DFT results

According to optB88-vdW, SnGeBi2Te5 (R3m) has a calculated band gap of 0.34 eV.
According to HSE06@PBE, SnSi4C5 (Imm2) (+0.5% biaxial strain in the (001) plane) has a calculated band gap of 1.79 eV.
According to AM05, hexagonal Ga3V3N8 (P-6, No. 174) (+3% uniaxial strain along [0001], other dimensions held) has a calculated band gap of 0.18 eV.
According to PW91, zinc blende CdS (+1.5% shear strain between [001] and [110]) has a calculated band gap of 0.98 eV. Measurements on unstrained CdS (sphalerite, F-43m) find a band gap of 2.42 eV (298 K).
According to DFT (PBEsol), monoclinic Zn2Sn3O8 (C2/m, No. 12) (at 4.5 GPa) has a calculated band gap of 1.51 eV.
According to DFT (r2SCAN), tetragonal Sc3Ti2N3O4 (I-4m2, No. 119) has a calculated band gap of 0.82 eV.
According to rSCAN, a sheet of Mo2SeTe3 (+3% biaxial strain in its plane) has a calculated band gap of 0.00 eV.
According to HSE06@PBE, Al5BN6 (R3) has a calculated band gap of 5.87 eV.
At the DFT (PBE) level, hexagonal ordered Ta0.5Nb0.5N (P-6, No. 174) (+1.5% shear strain between [11-20] and [1-100]) shows a calculated band gap of 0.00 eV.
According to DFT (PBEsol), cubic ordered Ga0.75Al0.25N (P-43m, No. 215) (+2% biaxial strain in the (001) plane, other dimensions held) has a calculated band gap of 1.99 eV. Experimentally, Ga0.75Al0.25N (alloy, P63mc) has a band gap of 3.95 eV (film, 106 nm, 300 K, spectroscopic ellipsometry).
According to HSE06@PBE, hexagonal InB2N3 (P6_3/mcm, No. 193) has a calculated band gap of 3.42 eV.
At the GW (G0W0 from PBE) level, Al4PAs3 (R3m) shows a calculated band gap of 2.05 eV.